- lithium metastannate in Cmmm, ε_[100] = +2.4%, uniaxial: DFT (LDA) volume 10.5 Å³ per atom
- Y3RhIn2Al3 in P-62m: SevenNet-l3i5 (machine-learned potential) bulk modulus 75 GPa
- Ga₂Mo₂C in P6₃/mmc: DFT-r2SCAN resistivity at 300 K 27.9 μΩ cm [measured: resistivity 52.5 μΩ cm (polycrystal, 295 K)]
- YRbSTe in R3m: HISS elastic Debye temperature 242.2 K
- Al₃Mo₄ in I4/mmm: DFT-PBEsol (remark: without LO-TO splitting) top optical phonon 371 cm⁻¹
- Cd₂CaGeSi in I4mm, with the lattice vectors of CaAg₂GeSi: DFT-PBEsol resistivity times mean free path, ρλ (along c) 11.07 10⁻¹⁶ Ω m²
- PtPbZrS₆ in P3m1: rVV10 (remark: without LO-TO splitting) top optical phonon 313 cm⁻¹
- Co₄RhNb in F4̄3m: DFT-r2SCAN (remark: without LO-TO splitting) top optical phonon 347 cm⁻¹
- AlPt₅ in P6̄2m: DFT-HSE06 (remark: without LO-TO splitting) top optical phonon 208 cm⁻¹
- Ag₅Zr in P4/mmm: rev-vdW-DF2 (remark: doubtful: it includes the strain energy of another functional's geometry) energy of formation -0.02 eV per atom
- GaMn₂Si in P4/mmm: DFT-PBEsol elastic constant C12 107.9 GPa, elastic constant C13 136.0 GPa, elastic constant C33 194.9 GPa, elastic constant C44 99.75 GPa, largest spin moment on one atom 1.981 μB, Poisson's ratio (Hill average) 0.330
- In₄CdP₄S in R3m: DFT (LDA) mean electron mass 0.05 electron masses
- TlAuSe₂ in C2: DFT-PBEsol lowest optical phonon at the zone centre (negative if imaginary) 25.13 cm⁻¹
- boron nitride in Fmm2: vdW-DF3-opt2 volume 8.9 Å³ per atom [measured: BN (F-43m): volume 5.91 Å³/atom (diffraction)]
- In₂BaSe₄ in I422: MACE-MPA-0 (machine-learned potential) energy of formation -1.02 eV per atom
- Ti2NbB2 in P4/mbm: PET-MAD-S 1.6 (machine-learned potential) energy of formation -0.67 eV per atom